Simulation summary

Ta2PdSb3 (P-4m2, no. 115) / AM05 / V/N 20 A^3/atom
ordered RuRh2In2.5Ga0.5 (I4mm, no. 107) / r2SCAN+rVV10 / V/N 16 A^3/atom
CuAg3Si2Se6 (P1, no. 1) / HSE06 / V/N 24 A^3/atom
Ir5Ni (P4/mmm, no. 123) / AM05 / V/N 13 A^3/atom
ZrRhCuSn (F-43m, no. 216) / r2SCAN / V/N 17 A^3/atom
TiV2WN4 (P3m1, no. 156) / rev-vdW-DF2 / V/N 9 A^3/atom
PbSe2 (I4/mcm, no. 140), under 1 GPa / PBEsol / V/N 26 A^3/atom
InAlP2 (P3m1) / mBEEF / V/N 23 A^3/atom
KLiMgS2 (I-4m2, no. 119) / PBEsol / V/N 22 A^3/atom
LiYS2 (P-3m1, no. 164) / PBEsol / V/N 20 A^3/atom
Sn2PbSi (P-6m2, no. 187) / r2SCAN / V/N 32 A^3/atom
CaMgSe2 (P4/mmm, no. 123), (100)-plane biaxial strain: -1.5% / PBEsol+D3 / V/N 22 A^3/atom
beta-Lu2Si2O7, under 4 GPa / PBEsol / V/N 12 A^3/atom [measured: Lu2Si2O7 (C2/m) at ambient pressure: volume = 12.51 Å³/atom (293 K, diffraction)]
Zr3C2 (R-3m, no. 166) / TM / V/N 15 A^3/atom
In2GaAsSb2 (P-4m2, no. 115) / PET-MAD-S 1.6 (machine-learned potential) / V/N 31 A^3/atom
HfZrS2Se2 (C2/m) / rVV10 / V/N 25 A^3/atom
ScCu4In (F-43m, no. 216) / r2SCAN / V/N 14 A^3/atom
PbSnSeS (Pmm2) / vdW-DF2 / V/N 31 A^3/atom
Ag2In (Cmcm, no. 63), (001)-plane biaxial strain: +0.75% / PBEsol / V/N 18 A^3/atom
rhombohedral LaGaO3 (R-3c), -1% uniaxial strain along [0001] / PET-OMAD-S (machine-learned potential) / V/N 12 A^3/atom [measured: unstrained LaGaO3 (R-3c): volume = 11.91 Å³/atom (diffraction)]
Ag2HfSeTe2 (Cmc21, no. 36) / HSE06 / V/N 27 A^3/atom
Fr3CsAt4 (Im-3m) / PBEsol / V/N 51 A^3/atom
Sr4ZnIn (P4/mmm) / r2SCAN+SOC / V/N 39 A^3/atom
Bi2GaO4F (C2/m, no. 12) / r2SCAN+D3(BJ) / V/N 13 A^3/atom
ordered WRu3Al0.5Ga1.5 (I4mm, no. 107) / PBEsol / V/N 14 A^3/atom
ordered CuGaSe0.5S0.5Te (C2, no. 5) / r2SCAN / V/N 24 A^3/atom
Ga3AlN3Sb (Cm), +2.4% biaxial strain in the (001) plane / PBEsol / V/N 15 A^3/atom
ZnHfO3 (R3c, no. 161), uniaxial strain ε = +0.75% along [1-100] / r2SCAN / V/N 12 A^3/atom
RbNa2TaSe4 (I-42m), at 4 GPa / optB88-vdW / V/N 27 A^3/atom
CuAuSn (I4/mmm, no. 139), uniaxial strain ε = +3% along [110] / r2SCAN+SOC / V/N 18 A^3/atom
PdIn2 (I4/mcm, no. 140) / r2SCAN / V/N 20 A^3/atom
ordered K0.5Li0.5CuBr2 (I222, no. 23), uniaxial strain ε = -1% along [010] / PBEsol / V/N 27 A^3/atom